Computed values

LiTl3F6 (space group #166) by r2SCAN meta-GGA -> formation energy -2.21 eV per atom
LiRu2Si2 (space group #139) by r2SCAN meta-GGA -> formation energy -0.42 eV per atom
BaGa2SnS6 (space group #1) by HSEsol -> formation energy -1.06 eV per atom
PtPbBi (space group #198) by r2SCAN meta-GGA -> volume 25.9 Å³ per atom
Li2CuFeO4 (space group #11) by r2SCAN+U -> magnetic moment 0.38 μB per atom
YPtCl7 (space group #146) by r2SCAN+rVV10 -> exfoliation energy 10.1 meV/Å²
Fe2SiSe4 (space group #121) by r2SCAN meta-GGA -> largest atomic moment 3.28 μB, magnetisation 0.00 T, lead of parallel spins over the best other order -86 meV per magnetic atom; vs measured: Fe2SiSe4 (olivine-type orthorhombic, Pnma): ordered moment 4.04 μB (for Fe, 80 K, powder neutron diffraction)
CaWO4 (space group I41/a) by r2SCANh -> calculated band gap 5.53 eV
potassium monoferrite (space group #61) by r2SCAN+U -> volume 15.6 Å³ per atom; vs measured: volume 15.55 Å³/atom (diffraction)
ZrW15 (space group #221), spin-restricted by DFT (PBE) -> density 18.05 g/cm³, cohesive energy 8.25 eV/atom, states at Fermi level 0.41 per eV per atom
LiSrCaFeN2 (space group #84) by r2SCAN meta-GGA -> formation energy -0.69 eV per atom
CaAl2Si2 (space group #164) by DFT (PBE) -> calculated band gap 0.00 eV; vs measured: band gap 0 eV (CaAl2Si2 type, a metal, no gap)
La2Ni2In (space group #127) by r2SCAN meta-GGA -> density 7.52 g/cm³, energy above competing phases 16 meV/atom, cohesive energy 4.35 eV/atom, states at Fermi level 0.68 per eV per atom
MnVO4 (space group #2) by r2SCAN+rVV10 -> magnetic moment 0.00 μB per atom
K3YV2O8 (space group #164) by r2SCAN meta-GGA -> density 3.17 g/cm³, energy above competing phases 6 meV/atom, cohesive energy 5.57 eV/atom
UMn2Si2 (space group I4/mmm) by r2SCAN meta-GGA -> volume 16.7 Å³ per atom; vs measured: volume 15.75 Å³/atom (diffraction)